crystal & symmetry & system & functional & remark & result & experiment \\
\hline
Tl$_{2}$SeO$_{3}$ & P-3m1, no. 164 & - & hybrid DFT (HSE06) & - & calculated smallest direct gap 3.40 eV & - \\
Ag$_{2}$SiSe$_{3}$ & P-1, no. 2 & - & r²SCAN+rVV10 & - & total magnetic moment per atom 0.00 μ_B/atom & - \\
AlGa$_{2}$InSb$_{4}$ structure under an imposed strain of +2% & - & - & golden rule with model ε(q) on k·p from HSE with spin-orbit coupling, exact exchange interpolated by composition & - & direct hole Auger coefficient Cp (log10) -28.33 cm⁶/s & - \\
Mg3Co2O6 & C2/m & (110) surface, no spin & DFT (r2SCAN) & - & surface formation energy 1.78 J m-2 & - \\
B2 NiGa & Pm-3m & (211) surface, no spin & DFT (r2SCAN) & - & surface formation energy 1.38 J m-2 & - \\
CoCl2 & P-3m1 & - & r²SCAN+rVV10 & - & calculated smallest direct gap 1.59 eV & CoCl2 (R-3m): optical gap = 3.35 eV (single crystal, charge-transfer absorption edge) \\
Rh overlayer on Ni/Ru(0001) (−2% applied strain, 190 °C) & - & - & our DFT code (PBE) & - & d-band centre (ε$_{d}$) -1.79 eV; energy change of the most favourable swap with the second atomic layer -0.11 eV; adsorption energy (ΔE$_{ads}$) for CO -1.95 eV; ν(C–O) of atop CO 2035 cm-1 & - \\
Eu$_{2}$NiRhI & P-6m2, no. 187 & - & r²SCAN+rVV10 & - & E$_{form}$ -0.85 eV/atom & - \\
4H-SiC, doped with 10^20.4 cm⁻³ Al, grown at 2025 °C with anion share 1 and 10^−0.5 bar of hydrogen & - & - & VASP (PBEsol with hybrid band edges) & hydrogen from H2 or its compound with the anion, whichever gives it the lower chemical potential & log10 of the hole concentration in cm⁻³ 18.00; acceptor ionization energy E$_{A}$ 0.354 eV; chemical potential excess over saturation 0.192 eV & - \\
HfZr$_{2}$(001) surface & C2/m, no. 12 & - & DFT (r2SCAN) & - & surface formation energy 1.83 J m-2 & - \\
Pt$_{2}$PdGa & P4/mmm, no. 123 & - & DFT (r2SCAN) & - & D$_{calc}$ 15.86 g/cm³; E$_{hull}$ (compound itself excluded from the hull) 33 meV atom⁻¹; cohesive energy E$_{c}$ 5.03 eV/atom; DOS at the Fermi level 0.86 per eV per atom & - \\
threefold-coordinated F next to Sn in HfO$_{2}$ at Δμ(O) = −2 eV & - & - & VASP (PBEsol, Makov-Payne) & - & thermodynamic trap depth for the first electron 0.872 eV; relaxation energy E$_{rel}$ of the first electron 1.07 eV; optical trap energy of the first electron 1.94 eV; effective U -0.254 eV; binding energy (BE) 0.0368 eV & - \\